Calculated properties

formula; symmetry; case; functional; remark; volume [Å³ per atom]; observed
In2S3; R-3m; -; rVV10; doubtful: it relaxed to a cell whose proportions differ from the given one's by over 8%; 23.1; In2S3 (R-3c): volume 21.83 Å³/atom (diffraction)
rock-salt GaN; Fm-3m; +1.5% biaxial strain in the (110) plane; PET-OMat-S (machine-learned potential); -; 10.0; unstrained GaN (P63mc): volume 11.52 Å³/atom (diffraction)
Ba2CaSe3; P-3m1; -; DFT (LDA); -; 30.8; -
NiRh3Al8; Pm-3m; -; MS-B86bl; -; 16.3; -